Crystal; Symmetry; Functional; Calculated band-gap energy [eV]; experiment
Li2CuAs; P63/mmc; r2SCAN; 0.00; -
SrNi2As2; P4/nmm; r2SCAN; 0.00; SrNi2As2 (I4/mmm): band gap = 0 eV (a metal, no gap)
RbNaGa2Te4; C222; HSEsol; 0.99; -
ScCuSi; P-62m; r2SCAN; 0.00; -
SrB2O3F2; P21; HSE06; 8.90; -
OsReO4; P21212; r2SCAN; 0.00; -
CsSn2BS6; P1; HSE06; 2.98; -
Cs3Sn3Bi; P63; HSE06; 1.49; -